{"compound": "MgZn4SSe4", "space_group": "R3m", "method": "HSE06", "calculated minimum vertical band gap [eV]": 2.604}
{"compound": "Ca2TeF2", "space_group": "P-3m1", "method": "PBEsol", "calculated minimum vertical band gap [eV]": 1.470}
{"compound": "cadmium zinc oxide CdZn3O4", "space_group": "R-3m", "method": "M06-SX", "calculated minimum vertical band gap [eV]": 2.253, "observed": "CdZn3O4 (alloy, P63mc): band gap 2.46 eV (film, near-band-edge luminescence)"}
{"compound": "scandium gallium tantalum oxide ScGaTa2O8", "space_group": "Cm", "method": "HSE06", "calculated minimum vertical band gap [eV]": 5.992}
{"compound": "MgCdSeTe", "space_group": "R3m", "system": "-2% biaxial strain in the (10-10) plane", "method": "HSE06", "calculated minimum vertical band gap [eV]": 1.793, "ΔE vs. the undeformed cell [meV per atom]": 5.431, "average in-plane stress (tensile positive) [GPa]": -1.350}
{"compound": "zircon-type lanthanum orthovanadate", "system": "+2.25% biaxial strain in the (001) plane", "method": "r2SCAN", "calculated minimum vertical band gap [eV]": 3.464}
{"compound": "strontium calcium titanium oxide SrCaTi4O10", "space_group": "P1", "system": "-3% biaxial strain in the (100) plane, other dimensions held", "method": "r2SCAN", "calculated minimum vertical band gap [eV]": 3.401}
{"compound": "C14N2H6SeS", "space_group": "P1", "method": "LDA", "calculated minimum vertical band gap [eV]": 1.621}
{"compound": "TaNbO5", "space_group": "Pm", "system": "at 2.5 GPa", "method": "WC", "calculated minimum vertical band gap [eV]": 2.504}
{"compound": "BiZnPTe", "space_group": "R-3m", "system": "+0.5% biaxial strain in the (0001) plane", "method": "HSE06+D3", "calculated minimum vertical band gap [eV]": 0.969}
{"compound": "Li2HfF6", "space_group": "P-31m", "system": "at 6 GPa", "method": "QSGW", "remark": "doubtful: the step to a band edge, which was taken from another method's bands, may not hold here", "calculated minimum vertical band gap [eV]": 14.04}
{"compound": "C6Al2Cl10N2S4", "space_group": "P-1", "system": "at 3 GPa", "method": "LDA", "calculated minimum vertical band gap [eV]": 0.893}